DFT results

α-CsCl [Pm-3m], on the r2SCAN+rVV10 structure; r2SCAN with spin-orbit coupling, by independent particles and with the shift to HSE06's gap; optical permittivity ε_opt 2.83 [lab value: electronic permittivity = 2.6]
TaCaO2N [Pmc21]; rVV10; average volume per atom 12.6 Å3/atom
Cs2Sb [Pnma], on the r2SCAN+rVV10 structure; G0W0 and the Wannier-Mott model, for the lowest exciton, which may be dark or indirect (remark: estimated for the indirect exciton, with the direct one at 1.15 eV, and with the binding by the Wannier–Mott model); computed optical energy gap 1.04 eV
lillianite Bi2Pb3S6; r2SCANh (remark: it relaxed far from the starting structure); computed minimum direct band gap 1.37 eV